DFT results

r²SCANh predicts that GaLiO4Zn2 [Pc, No. 7] has a formation energy per atom of -1.9 eV atom⁻¹. PBE gives GdN2NbS [P3m1, No. 156] a ρ of 6.75 g cm⁻³, an E_compound − E_competing phases of 105 meV per atom and an energy of cohesion of 6.17 eV atom⁻¹. PBE predicts that MgRh4SbAs2 [P4/mmm] has a magnetic moment of 0.0 μ_B/atom. r2SCAN gives K3As [P63/mmc] a formation energy per atom of -0.5 eV atom⁻¹. Measurements on it find a formation enthalpy of -186.2 kJ/mol (298 K). r2SCAN gives SrReO2F2 [Pc] a max. atomic moment of 1.12 μ_B, a μ_0M_s of 0.00 T and a FM stabilisation energy against the most favourable competing order of -281 meV per magnetic atom. r²SCAN+rVV10 gives cubic Br3GeRb [Pm-3m, No. 221] a volume per atom of 32 Å^3/atom. Experiment gives Br3GeRb (Pna21) a volume of 34.80 Å³/atom (diffraction). r²SCAN+rVV10 with independent particles and HSE06's gap predicts that CuLa2RbS6 [C2/m, No. 12] (gap: HSE06, wavelength: 589, thickness: 500) has a high-frequency dielectric constant ε_∞ in the independent-particle approximation of 5.75. r2SCAN gives Cs4Np2O9Rb2 [Cmmm, No. 65] a ρ of 5.81 g cm⁻³ and an energy of cohesion of 4.67 eV atom⁻¹. HSE06 predicts that Ba2ZnF6 [Cmce] has a formation energy per atom of -3.5 eV atom⁻¹. r²SCANh gives HgNa2O2 [I4/mmm, No. 139] a calculated band gap E_g of 2.8 eV. HSE06 predicts that Cu2ZrTe3 [C2/m] has a calculated direct band gap of 0.59 eV. a Pourbaix diagram (r²SCAN, with tabulated energies of ions and oxides) predicts that HgMo6S6Se2 [R-3, No. 148] has a proportion of atoms other than O and H forming aqueous or gaseous species at 0 V and pH 0 of 17 %, a PBR based on oxygen-containing solid products (pH 0, 0 V) of 0.0 and a Gibbs free energy relative to the stable Pourbaix phases at 0 V and pH 0 of 0.28 eV atom⁻¹.